1. HfO$_8$Ti$_2$Zr (Imm2): GGA-PBEsol average volume per atom 11 Å³/atom
2. Al$_2$GaInO$_6$ (R3): vdW-DF-cx average volume per atom 10 Å³/atom
3. ordered SnS$_{0.5}$Se$_{0.5}$ (R$\bar{3}$m): MACE-MPA-0 (machine-learned potential) average volume per atom 26 Å³/atom
4. AsCl$_5$Mg$_4$ (P$\bar{6}$2m): SCAN average volume per atom 25 Å³/atom
5. ordered In$_{0.75}$Ga$_{0.25}$Se (Cm): MACE-MPA-0+D3(BJ) (machine-learned potential) average volume per atom 29 Å³/atom
6. Ag$_3$Li$_4$NaS$_4$ (P$\bar{4}$3m): SevenNet-0 (machine-learned potential) average volume per atom 19 Å³/atom
7. As$_2$CaCd$_2$ (P$\bar{3}$m1): GGA-PBE average volume per atom 25 Å³/atom [measured: volume = 23.99 Å³/atom (diffraction)]
8. GaMgO$_4$Sc (R3m): SevenNet-0 (machine-learned potential) average volume per atom 12 Å³/atom